Cd4GeSiO8 [P2/m, no. 10], in the Cd4SnSiO8 lattice / DD-RSH-CAM / calculated smallest direct gap 2.707 eV
As2Ga2S3Te3 [R3m, no. 160], (0001) plane strained biaxially by +1%, remaining dimensions unchanged / r2SCAN+rVV10 / energy relative to the unstrained cell 1.577 meV/atom / mean in-plane stress, positive in tension 1.183 GPa
wurtzite mercury telluride / r2SCAN+rVV10 / elastic constant C44 10.42 GPa / Poisson's ratio (Hill average) 0.365 / longitudinal speed of sound in a polycrystal 2.756 km/s / transverse speed of sound in a polycrystal 1.272 km/s / elastic Debye temperature 130.4 K; vs observed: HgTe (F-43m): Poisson's ratio 0.344 (isotropic average of measured elastic constants), longitudinal speed of sound 2.76 km/s (298 K), Debye temperature 147.5 K (calorimetric, limit T to 0 K)
Au2HgSnSSe3 [Cm, no. 8] / optB88-vdW / volume 28 Å³ per atom
PSeCl [P21/m] / DFT (LDA) (remark: without LO-TO splitting) / highest zone-center phonon 391 cm⁻¹
Ga5In2P4Sb3 [R3m, no. 160] / MS0 (remark: doubtful: it includes the strain energy of another functional's geometry) / formation energy -0.1 eV per atom
MgNiGaO4 [Imma, no. 74] / MACE-MPA-0 (machine-learned potential) (remark: without LO-TO splitting) / highest zone-center phonon 635 cm⁻¹
TiTa6Nb2 [P-3m1] / PET-OMat-S (machine-learned potential) / bulk modulus 169 GPa
In2Ga3AlAs6 [C222, no. 21] / hybrid DFT (HSE06) / volume 25 Å³ per atom
MgTaO2 [C2/m, no. 12] / vdW-DF-C09 / density of states within about 0.2 eV of the Fermi level 0.211 states/eV per atom / mean Fermi velocity 6.824 10⁵ m/s
C6Cl4Te6Ru2 [C2/m, no. 12], at p = 2 GPa / rVV10 / hole mass (harmonic mean over directions) 1.159 m_e
Sr4Ag4AsPBi2 [P3m1, no. 156] / DFT (PBEsol) / volume 26 Å³ per atom
Ca2LuNi7P3 [I-4m2, no. 119], in the Ca2LuPt7P3 lattice / BLYP / density of states within about 0.4 eV of the Fermi level 0.650 states/eV per atom
HfNb5CrN7 [I4mm, no. 107] / MACE-MPA-0 (machine-learned potential) (remark: without LO-TO splitting) / highest zone-center phonon 527 cm⁻¹
YLuSi2 [Amm2, no. 38] / PET-OMat-S (machine-learned potential) (remark: without LO-TO splitting) / highest zone-center phonon 341 cm⁻¹
Ta3TiV2Pt2 [I4mm] / MACE-MPA-0 (machine-learned potential) / volume 16 Å³ per atom
Cd2Hg2STe3 [P3m1, no. 156], (0001) plane strained biaxially by +1% / DFT (PBEsol) / energy relative to the unstrained cell 1.457 meV/atom / mean in-plane stress, positive in tension 0.724 GPa
V2AuAl [I4/mmm, no. 139] / DFT (LDA) / density of states within about 0.2 eV of the Fermi level 0.748 states/eV per atom
Y3TiO [Pm-3m, no. 221] / DFT (LDA) / density of states within about 0.2 eV of the Fermi level 1.505 states/eV per atom / largest spin moment on one atom 0.000 μB
fluorite-type tin dioxide / HSE12 / calculated smallest direct gap 3.670 eV; vs observed: SnO2 (P42/mnm): band gap 3.54 eV
tungsten diselenide (WSe2) [P-6m2, no. 187], at p = 1 GPa / GFN1-xTB (tight binding) / volume 19 Å³ per atom; vs observed: WSe2 (P63/mmc) at ambient pressure: volume 20.15 Å³/atom (diffraction)
Co2AlGa2 [P-3m1, no. 164], in the Co2AlSi2 lattice / DFT (PBEsol) / elastic constant C33 560.4 GPa / elastic constant C44 70.42 GPa / Poisson's ratio (Hill average) 0.319 / longitudinal speed of sound in a polycrystal 6.767 km/s / transverse speed of sound in a polycrystal 3.488 km/s / elastic Debye temperature 507.4 K
Mn2NiPd [P4/nmm, no. 129] / DFT (r2SCAN) (remark: not the ground state; doubtful: it relaxed to a cell whose proportions differ from the given one's by over 8%) / magnetic moment 2.3 μB per atom
Ca2MgTl4Al2 [P-1, no. 2], P-1 atomic arrangement with 67% mixed pairs / PET-OMAD-S (machine-learned potential) / volume 25 Å³ per atom